First-principles data

- intermetallic CaLaAu4 (space group Imm2, no. 44): DFT (PBEsol) volume 22 Å³ per atom
- Ag, -2% uniaxial strain along [110]: WC calculated band gap 0.0 eV [measured: unstrained Ag (Fm-3m): band gap = 0 eV (a metal, no gap)]
- Pb2SeTe (space group P4/nmm, no. 129), +1.6% biaxial strain in the (001) plane: hybrid DFT (HSE06) lowest optical phonon at the zone centre (negative if imaginary) -56.84 cm⁻¹
- FeCo3B2 (iron cobalt boride) (space group Fmm2, no. 42): MACE-MPA-0 (machine-learned potential) highest zone-centre vibration of the computed cell 518.6 cm⁻¹
- hexagonal La2O3 (space group P-3m1, no. 164), -1.5% uniaxial strain along [11-20]: DFT (r2SCAN) energy relative to the unstrained cell 1.046 meV/atom, uniaxial stress, positive in tension -1.358 GPa
- CdHg3Se4 (cadmium mercury selenide) (space group Pm-3m, no. 221): HSE03 (remark: doubtful: the cell and its end members may not have kept one structure) energy of mixing from CdSe and HgSe in the Fm-3m structure 2.126 meV/atom
- GeSi2 (space group I41/amd), at 1 GPa: DFT (r2SCAN) (remark: doubtful: two programs disagree under PBEsol) lattice thermal conductivity along the c axis at 300 K 54.66 W/(m K)
- L10 NiFe, +1.2% shear strain between [001] and [100]: hybrid DFT (HSE06) (remark: doubtful: it relaxed to a cell whose proportions differ from the given one's by over 8%) net moment 2.1 μB per atom [measured: unstrained Fe0.5Ni0.5 (alloy, Fm-3m): saturation moment per atom = 1.65 μB (magnetisation)]